First-principles data

r2SCAN meta-GGA predicts that fluorite-type titanium hydride has a volume per atom of 7.1 Å³ per atom. Experiment gives it a volume of 7.42 Å³/atom (diffraction).
GGA-PBE gives a V_Al (q = 0) center in AlFe₂BiO₆ (R3) (40-atom cell) a mean radial shift ⟨Δr⟩ of the defect's first neighbours (negative if inward) of 0.353 Å and a largest displacement of a host atom of 0.919 Å.
HSE06 hybrid DFT gives SiGeN₂O (P2₁) a calculated electronic band gap of 5.69 eV.
SevenNet-l3i5+D3(BJ) (machine-learned potential) gives the (010) facet of AlIn₂P₂As (Cm) (6.2 Å film) an E_surf of 0.86 J m⁻².
PET-OMAD-S (machine-learned potential) predicts that PbCdSeTe (R3m) has an E_f of -0.40 eV per atom.
GGA-PBE predicts that a sheet of ordered Cd₀.₅Hg₀.₅Br₂ has an EA of 4.91 eV.
PET-OMAD-S (machine-learned potential) predicts that Ga₄As₃N (P4̄3m) has a bulk modulus B0 of 82 GPa.
r2SCAN meta-GGA predicts that 2H-BaMnO3 (P63/mmc) has a largest local magnetic moment (spin contribution) of 2.810 μB. When BaMnO3 (P63/mmc) is measured, the ordered moment is 1.31 μB (for Mn, 1.7 K, neutron powder diffraction).
RPBE predicts that Ga₃NAs₂ (Cm) has a DOS within ~0.4 eV of EF of 0.058 states/eV per atom.
PBE+D3(BJ) predicts that CdMgCa₂F₈ (Pmm2) has a calculated electronic band gap of 4.83 eV.
HSE06@PBE gives a V_Se (q = 0) center (6-fold site) in Sb₂Se₂Te (R3m) (35-atom cell) a calculated largest energy gap near the Fermi level of 0.671 eV and a calculated gap between the highest occupied and lowest unoccupied levels of 0.671 eV.
MACE-MPA-0+D3(BJ) (machine-learned potential) gives a Mg_S (q = 0) center (site 4 of 6) in Zn₂Cd₃MgS₆ (P3m1) (36-atom cell, from the pure elements) a defect formation energy of 4.95 eV.